Crystal & Space group & Functional & Result & experimental value \\
\hline
SrMg3SiN4 & I41/a & DFT (LDA) & a 11.388 Å; unit-cell parameter c 13.402 Å & a = 11.495, c = 13.512 Å (293 K, diffraction) \\
ilmenite NaBiO$_3$ & R$\bar{3}$, #148 & DFT-PBE & formation energy from the elements -1.15 eV atom⁻¹ & - \\